Computed values

Calculations on NaLiRaSnS4 (space group I-4) with TASK (remark: doubtful) yield a direction-averaged hole mass mh (harmonic mean) of 1.666 m_e. Calculations on C₂₆H₁₀F₂N₄S₂ (space group P1̄, #2) (under 2 GPa pressure) with HSE06+D3 yield a calculated bandgap of 0.91 eV. With r²SCAN, we obtain for Hf₂InN (space group P6₃/mmc, #194) an E_form of -1.19 eV/atom. Calculations on Sn2Ta2O7 (space group C2/m) (+3% biaxial strain in the (001) plane) with r²SCAN yield an average volume per atom of 14.4 Å3/atom. Experimentally, unstrained Sn2Ta2O7 (Fd-3m) has a volume of 13.08 Å³/atom (diffraction). With r²SCAN, we obtain for O3-NaScO₂ (under +2.25% shear between [0001] and [11̄00]) an average nearest-neighbour interatomic distance of 2.192 Å, a min. Sc–1NN distance of 2.131 Å and a longest Sc bond length in the first coordination shell of 2.140 Å. With WC, we obtain for Sc₂Te (space group P6₃mc, #186) a D(E) averaged from about 0.2 eV below to about 0.2 eV above EF of 1.408 states/eV per atom. With GGA-PBEsol, we obtain for CaNbS₃ (space group Pm3̄m, #221) (lattice fixed to that of SrNbS₃) a D(E) averaged from about 0.2 eV below to about 0.2 eV above EF of 0.285 states/eV per atom. Calculations on Li₂MoSe₄ (space group Fd3̄m, #227) with r²SCAN yield an average volume per atom of 23.4 Å3/atom. With r²SCAN, we obtain for SrGaTaSe₅ (space group C2/c, #15) a ρ_calc of 5.665 g/cm3, an average nearest-neighbour interatomic distance of 2.511 Å, a cell parameter a of 8.640 Å, a unit-cell edge length b of 11.40 Å, a lattice constant c of 9.494 Å and a lattice angle β of the conventional cell of 113.2 degrees. Calculations on SrSn₃Ti₄O₁₂ (space group Amm2, #38) with r²SCAN yield a longest Sn bond length in the first coordination shell of 2.350 Å. With PET-OMat-S (machine-learned potential), we obtain for Ru₂PtNiAl₄ (space group P4mm, #99) (remark: without LO-TO splitting) a highest phonon wavenumber at q = 0 (without LO–TO splitting) of 380 cm^-1. With PET-OMat-S (machine-learned potential), we obtain for NiFe (space group Pm3̄m, #221) an average volume per atom of 11.4 Å3/atom. In experiments on NiFe (P4/mmm), the volume is 11.49 Å³/atom (diffraction).